TeO2 (P212121): theory against experiment

Volume. Calculations give 15.69 Å³/atom with PET-MAD-S 1.6 (machine-learned potential), 16.93 Å³/atom with SevenNet-0 (machine-learned potential), 16.75 Å³/atom with SevenNet-l3i5 (machine-learned potential), 15.67 Å³/atom with DFT-r2SCAN, 15.26 Å³/atom with HSEsol, 16.98 Å³/atom with MACE-MPA-0 (machine-learned potential), 13.94 Å³/atom with DFT (LDA), 15.36 Å³/atom with r²SCAN+D4, 15.14 Å³/atom with r²SCAN+rVV10, 15.01 Å³/atom with rev-vdW-DF2 and 14.93 Å³/atom with DFT-PBEsol. Measurements give 15.23 Å³/atom (diffraction).